DFT results

Task: estimate the DFT-PBE result for CsCr₃S₅ [C2/m, no. 12].
Answer: formation enthalpy -0.8 eV/atom

Q: What does r²SCAN+rVV10 give for cinnabar-type mercury(II) telluride?
A: The formation enthalpy is -0.2 eV/atom.
Experimentally, HgTe (F-43m) has a formation enthalpy of -33.9 kJ/mol (298 K).

Q: What does DFT-r2SCAN give for Eu₂ZnTiO₆ [R3, no. 146]?
A: The formation enthalpy is -2.9 eV/atom.

Q: What does DFT-r2SCAN give for Li2CoF5 [C2/c]?
A: The formation enthalpy is -2.7 eV/atom.

Task: estimate the DFT-r2SCAN result for NaCu₃Co₄O₁₂ [Im3̄, no. 204].
Answer: formation enthalpy -1.0 eV/atom

Task: estimate the r²SCAN+D4 result for ZnMoTeO₆ [P2₁2₁2, no. 18].
Answer: formation enthalpy -1.7 eV/atom

Q: What does DFT-r2SCAN give for BaHgS₂ [Pmc2₁, no. 26]?
A: The formation enthalpy is -1.4 eV/atom.

Task: estimate the DFT-r2SCAN result for Na₂OsTaO₆ [P2₁/c, no. 14].
Answer: formation enthalpy -2.2 eV/atom

Task: estimate the r²SCAN+rVV10 result for AgHg₄O₄F [C2/c, no. 15].
Answer: formation enthalpy -0.6 eV/atom

Task: estimate the DFT-PBE result for Lu₂OsIr [Fm3̄m, no. 225] (spin polarization neglected).
Answer: formation enthalpy -0.5 eV/atom

Q: What does DFT-r2SCAN give for BaSrPBr [R3m, no. 160]?
A: The formation enthalpy is -1.8 eV/atom.

Task: estimate the DFT-r2SCAN result for Mn₂Rh₄AlSn [P4/mmm, no. 123].
Answer: formation enthalpy -0.7 eV/atom

Q: What does DFT-r2SCAN give for Cs₂SiP₂ [Ibam, no. 72]?
A: The formation enthalpy is -0.6 eV/atom.

Q: What does DFT-r2SCAN give for SbSF [Cmc2₁, no. 36]?
A: The formation enthalpy is -1.2 eV/atom.

Q: What does DFT-r2SCAN give for FeCo2Zn [Fm-3m]?
A: The formation enthalpy is -0.1 eV/atom.

Task: estimate the r²SCAN+U result for LiFeO₂ (lithium iron dioxide) [P4̄2₁m, no. 113].
Answer: formation enthalpy -1.9 eV/atom
In experiments on LiFeO2 (alloy, Fm-3m), the formation enthalpy is -750.7 kJ/mol (solution calorimetry).